First-principles data

The (101̄1) surface of AgAl in R3̄m (7.7 Å thick film) was studied in r2SCAN meta-GGA (remark: doubtful: it includes the strain energy of another functional's geometry), where its surface formation energy equals 0.92 J/m².
Within PW91, PdPt3Hg2Te6 in P-3m1 is found to have an average volume per atom of 25.7 Å³ per atom.
The (10-10) surface of LaY in P63/mmc (12.7 Å film) was studied in PET-OMAD-S (machine-learned potential), where its surface formation energy equals 0.59 J/m².
The P_S defect in ZrSSe in C2/m (site fraction 1/12) was studied in PBE+D3(BJ), where its calculated largest energy gap near the Fermi level equals 0.289 eV and its calculated occupied-unoccupied gap equals 0.000 eV. When undoped ZrSSe (alloy, P-3m1) is measured, the band gap is 1.32 eV (optical absorption).